{"formula": "Sb2SeCl", "sg": "R-3m", "case": "temperature: 300, doping: 20", "xc": "a constant relaxation time in r2SCAN with spin-orbit coupling", "Seebeck coefficient with 10²⁰ electrons per cm³ at 300 K from the bands alone [μV/K]": -57, "Seebeck coefficient with 10²⁰ holes per cm³ at 300 K from the bands alone [μV/K]": 53}
{"formula": "Zn2(NH2)F3", "sg": "Pnma", "xc": "r2SCAN+rVV10", "net moment [μB per atom]": 0.00}
{"formula": "Lu2AgBiTe2", "sg": "P-3m1", "xc": "r2SCAN+rVV10", "remark": "without LO-TO splitting", "top optical phonon [cm⁻¹]": 151}
{"formula": "Hg2GeSe4", "sg": "I-4", "xc": "DFT-HSE06", "calculated band gap [eV]": 1.25, "measured": "band gap 1.17 eV (low-temperature tetragonal)"}
{"formula": "InSnTe", "sg": "R-3m", "xc": "vdW-DF3-opt2", "density [g/cm³]": 5.51, "energy above competing phases [meV/atom]": 48, "states at Fermi level [per eV per atom]": 0.01}
{"formula": "BaPtCl5", "sg": "P-4m2", "xc": "r2SCAN+D3", "energy of formation [eV per atom]": -1.58}
{"formula": "NaMnCrBr6", "sg": "P312", "xc": "r2SCAN+U+rVV10", "density-of-states mass of the electrons [mₑ]": 2.30, "electrons' least distance to the next band, among the states near their edge [eV]": 0.16, "electron mass in the lightest direction [mₑ]": 0.93, "electron mass in the heaviest direction [mₑ]": 1.93, "electrons' distance to the next band at their edge [eV]": 0.17, "density-of-states mass of the holes [mₑ]": 4.89}
{"formula": "Sm3NbO7", "sg": "Amm2", "xc": "DFT-HSE06", "remark": "4f levels left out", "calculated band gap [eV]": 4.45}
{"formula": "Bi2O2S", "sg": "Pnnm", "xc": "DFT-HSE06", "calculated band gap [eV]": 1.53}
{"formula": "KNbTe2", "sg": "P63/mmc", "case": "carriers: electrons", "xc": "PBEsol, with HSE06's band energies", "electron mobility from full matrix elements, along the best axis [cm²/(V s)]": 110, "electron mobility in the basal plane, where the crystal is tetragonal, trigonal or hexagonal [cm²/(V s)]": 66, "electron mobility along c, where the crystal is tetragonal, trigonal or hexagonal [cm²/(V s)]": 110, "weighted electron mobility, the mobility times the density-of-states mass to the power 3/2 [cm²/(V s)]": 370, "momentum relaxation time of electrons [fs]": 32, "size of the Seebeck coefficient with 10¹⁸ electrons per cm³, by that model [μV/K]": 570}
{"formula": "BaLa2PtO5", "sg": "P4/mbm", "xc": "DFT-r2SCAN", "volume [Å³ per atom]": 15.8, "measured": "volume 15.73 Å³/atom (diffraction)"}
{"formula": "Cs2KLaF6", "sg": "Fm-3m", "xc": "DFT-r2SCAN", "electronic permittivity": 2.13, "lowest optical vibration at Γ [cm⁻¹]": -74, "highest vibration at Γ, with the longitudinal shift [cm⁻¹]": 468}
{"formula": "ordered Sn0.5Ge0.5Te", "sg": "P4/mmm", "xc": "DFT-r2SCAN", "energy of formation [eV per atom]": -0.10}
{"formula": "SrMg2As2", "sg": "P-3m1", "xc": "r2SCAN, averaged at 300 K", "mean hole mass [mₑ]": 0.64}
{"formula": "LaPtSi3", "sg": "I4mm", "xc": "DFT-PBEsol", "volume [Å³ per atom]": 18.0}
{"formula": "antifluorite Cu2Te", "xc": "HSE06, of the electrons alone, at long wavelengths", "birefringence": 0.000, "refractive index": 3.580}